First-principles data

crystal  space group  case  method  volume [Å³ per atom]  measured
wurtzite zinc monosulfide  -  -1% uniaxial strain along [11-20]  DFT-PBEsol  19.2  unstrained ZnS (P63mc): volume 19.81 Å³/atom (diffraction)
Al₂PAs  No. 160  -1% biaxial strain in the (0001) plane  r2SCAN+D3(BJ)  21.1  -
tsumoite (bismuth monotelluride)  -  -  GFN1-xTB (tight binding)  30.9  volume 33.94 Å³/atom (diffraction)
Al₃AsSb₂  No. 44  -  PET-MAD-S 1.6+D3(BJ) (machine-learned potential)  26.8  -
AlGa₃P₄  No. 38  -0.75% biaxial strain in the (001) plane  DFT-PBEsol  20.0  -
SnGe₆C  No. 156  -  GFN1-xTB (tight binding)  21.8  -
ZrNbCN  No. 123  at 16 GPa  PET-OMat-S (machine-learned potential)  11.2  -
Ta3AlC2  P63/mmc  +2.4% biaxial strain in the (10-10) plane  DFT-r2SCAN  13.7  unstrained Ta3AlC2 (P63/mmc): volume 13.32 Å³/atom (293 K, diffraction)